formula	symmetry	case	functional	remark	V/N [Å³ per atom]	expt.
LaCuInGa₂	Imm2, orthorhombic	-	r²SCAN	-	21	-
BaCaTi₂O₆	Pmm2, orthorhombic	+1.2% biaxial strain in the (100) plane	GGA-PBEsol	-	12	-
Ca₂Au₅Al₂	P4/mmm, tetragonal	-0.5% biaxial strain in the (100) plane	SevenNet-l3i5 (machine-learned potential)	-	21	-
VAu₂	Cmcm, orthorhombic	-1.5% biaxial strain in the (001) plane	PET-OMat-S (machine-learned potential)	doubtful	16	unstrained VAu2 (Cmcm): volume 15.93 Å³/atom (diffraction)
InBiV₂O₈	I-4, tetragonal	-	GAM	-	13	-
Pb₃Sn₃SSe₅	P3m1, trigonal	-	r²SCAN	-	28	-
MgZn3O4	Pm	+1.5% uniaxial strain along [001]	GGA-PBEsol	-	12	-
Pb₇Sn₂	P-31m, trigonal	-	GGA-PBEsol	-	29	-
Cs₄RbKSb₂	P-62m, hexagonal	-	HSE	-	53	-
Au₅Cu	P-62m, hexagonal	-	SevenNet-l3i5 (machine-learned potential)	-	17	-
Ta₃Si₅C₈	P3m1, trigonal	-	r²SCAN	-	12	-
ordered In₀.₆Ga₀.₄Bi	P4/mmm, tetragonal	-	r²SCAN	-	28	-
CsRb₂RhO₄	I-4m2, tetragonal	-3% uniaxial strain along [001]	GGA-PBEsol	-	20	-
WTiSe₄	Cmmm, orthorhombic	-	r²SCAN	-	22	-
Al5As2Sb3	R-3m	+1% uniaxial strain along [0001]	GGA-PBEsol	-	21	-
Cu₂CdGeTe₄	I-4, tetragonal	-	r²SCAN	-	29	-
beryllium diphosphide	P2₁/c, monoclinic	-	SevenNet-l3i5+D3(BJ) (machine-learned potential)	-	16	-
famatinite Cu₃SbS₄	-	+0.8% uniaxial strain along [110]	PET-MAD-S 1.6 (machine-learned potential)	-	19	unstrained Cu3SbS4 (I-42m): volume 19.49 Å³/atom (diffraction)
InAl₃Sb₂As₂	R3m, rhombohedral	-	GAM	-	29	-
wurtzite CdTe	P63mc	-	r²SCAN	-	35	CdTe (F-43m): volume 34.01 Å³/atom (diffraction)
Pt₂Al₃	P-3m1, trigonal	+2% uniaxial strain along [11-20]	PET-MAD-S 1.6 (machine-learned potential)	-	16	-
W₆Cu₇	R-3m, rhombohedral	-	GGA-PBEsol	-	13	-
Cu2HgGeSe2Te2	Amm2	-	r²SCAN	-	26	-
LiGaC4N4	P-43m	-	WC	-	21	-